Simulation summary

Task: estimate the rVV10 result for GaB$_{3}$N$_{2}$Sb$_{2}$ (Pmm2, no. 25).
Answer: average volume per atom 16.0 A^3/atom

Task: estimate the DFT (PBEsol) result for InGaNSb (R3m, no. 160).
Answer: average volume per atom 21.4 A^3/atom

Task: estimate the MACE-MPA-0 (machine-learned potential) result for HfZrO4 (Pc).
Answer: average volume per atom 11.5 A^3/atom

Q: What does DFT (PBEsol) give for LiPt6Pd (P4/mmm) (-2% uniaxial strain along [001])?
A: The average volume per atom is 14.3 A^3/atom.

Task: estimate the DFT (PBE) result for fluorite-type LuH$_{2}$.
Answer: average volume per atom 10.5 A^3/atom
In experiments on it, the volume is 10.62 Å³/atom (diffraction).

Q: What does AM05 give for lonsdaleite (C) (P63/mmc)?
A: The average volume per atom is 5.7 A^3/atom.
Experiment gives it a volume of 5.56 Å³/atom (diffraction).

Q: What does PBE+D3(BJ) give for CuSe (P6$_{3}$mc, no. 186)?
A: The average volume per atom is 19.9 A^3/atom.
As measured, CuSe (P63/mmc) has a volume of 19.31 Å³/atom (diffraction).

Q: What does DFT (PBE) give for NiCo3Si4 (R3)?
A: The average volume per atom is 11.0 A^3/atom.

Q: What does PBE+D3(BJ) give for Ga$_{2}$NP (P3m1, no. 156)?
A: The average volume per atom is 16.1 A^3/atom.

Q: What does DFT (PBEsol) give for CsCl-type CaCd?
A: The average volume per atom is 26.9 A^3/atom.

Q: What does DFT (PBEsol) give for SnGe3 (R3m) (-1% uniaxial strain along [0001])?
A: The average volume per atom is 25.6 A^3/atom.

Q: What does DFT (PBE) give for MgZnO$_{2}$ (Cm, no. 8) ([010] axis strained uniaxially by +3%)?
A: The average volume per atom is 12.4 A^3/atom.

Task: estimate the DFT (PBEsol) result for AgPt$_{3}$Au$_{2}$ (C2, no. 5).
Answer: average volume per atom 15.9 A^3/atom

Q: What does DFT (r2SCAN) give for Y2ScAlN4 (P2/m)?
A: The average volume per atom is 12.3 A^3/atom.

Task: estimate the DFT (PBEsol) result for Ag (R$\bar{3}$m, no. 166) (at p = 4 GPa).
Answer: average volume per atom 16.2 A^3/atom
In the lab, Ag (Fm-3m) at ambient pressure shows a volume of 17.05 Å³/atom (293 K, diffraction).

Task: estimate the DFT (PBEsol) result for AuAg2PdIn (R3m) (-1.2% biaxial strain in the (0001) plane).
Answer: average volume per atom 17.1 A^3/atom

Task: estimate the PET-OMat-S (machine-learned potential) result for Li$_{2}$NiTiS$_{4}$ (P2/m, no. 10) ([001] axis strained uniaxially by -2%).
Answer: average volume per atom 15.7 A^3/atom

Task: estimate the DFT (PBE) result for PbSe (Fm$\bar{3}$m, no. 225) (at p = 4 GPa).
Answer: average volume per atom 27.8 A^3/atom
As measured, PbSe (Fm-3m) at ambient pressure has a volume of 28.71 Å³/atom (diffraction).

Q: What does MACE-MPA-0 (machine-learned potential) give for CoAu$_{2}$CdZn$_{4}$ (R$\bar{3}$m, no. 166)?
A: The average volume per atom is 15.5 A^3/atom.

Q: What does rigid-ion Morse (force field) give for BaSrTi$_{2}$O$_{6}$ (Fm$\bar{3}$m, no. 225) (biaxially strained by +1.5% in the (001) plane)?
A: The average volume per atom is 12.6 A^3/atom.

Task: estimate the DFT (LDA) result for In2GaAlO6 (P-6m2) (+1% biaxial strain in the (11-20) plane).
Answer: average volume per atom 11.2 A^3/atom

Q: What does DFT (PBE) give for Ba$_{3}$HfTi$_{2}$O$_{9}$ (Pmm2, no. 25) (biaxially strained by -1.2% in the (100) plane)?
A: The average volume per atom is 13.6 A^3/atom.

Task: estimate the r2SCAN+D4 result for rock-salt CsCl (Fm$\bar{3}$m, no. 225).
Answer: average volume per atom 42.5 A^3/atom
In the lab, CsCl (Fm-3m) shows a volume of 43.24 Å³/atom (diffraction).

Task: estimate the CHGNet 0.3.0 (machine-learned potential) result for Cu$_{3}$In$_{2}$AlO$_{6}$ (C2/m, no. 12) ([100] axis strained uniaxially by +2%).
Answer: average volume per atom 12.9 A^3/atom

Q: What does DFT (LDA) give for YSc$_{2}$N$_{3}$ (C2/m, no. 12) ([010] axis strained uniaxially by -0.75%)?
A: The average volume per atom is 11.9 A^3/atom.

Q: What does DFT (PBE) give for IrCoNiAl (F$\bar{4}$3m, no. 216)?
A: The average volume per atom is 12.5 A^3/atom.

Q: What does PET-OMAD-S (machine-learned potential) give for Cd₆SeSTe₄ (No. 143) (-2.4% strain applied along the [11̄00] axis)?
A: The average volume per atom is 31.2 A^3/atom.

Q: What does DFT (PBE) give for CoZnTe$_{2}$ (P3m1, no. 156) (biaxially strained by +0.75% in the (11$\bar{2}$0) plane)?
A: The average volume per atom is 27.2 A^3/atom.

Q: What does DFT (PBEsol) give for Sr$_{2}$ZrNbO$_{6}$ (P4/mmm, no. 123) (at p = 12 GPa)?
A: The average volume per atom is 12.8 A^3/atom.

Task: estimate the MACE-MPA-0 (machine-learned potential) result for ZnSnPAs (P3m1).
Answer: average volume per atom 24.9 A^3/atom

Q: What does DFT (PBEsol) give for In$_{2}$NAs (P3m1, no. 156) (biaxially strained by -1% in the (0001) plane)?
A: The average volume per atom is 21.0 A^3/atom.

Task: estimate the DFT (PBE) result for V$_{3}$Ni$_{2}$Si (Fd$\bar{3}$m, no. 227).
Answer: average volume per atom 12.5 A^3/atom